SSiZr [P4/nmm], +1.6% biaxial strain in the (110) plane; PW91; volume per atom: 18 Å3/atom [observed: unstrained SSiZr (P4/nmm): volume 16.86 Å³/atom (diffraction)]
zincite (OZn), +0.8% uniaxial strain along [1-100]; MACE-MPA-0 (machine-learned potential); volume per atom: 12 Å3/atom [observed: unstrained OZn (P63mc): volume 11.90 Å³/atom (298 K, diffraction)]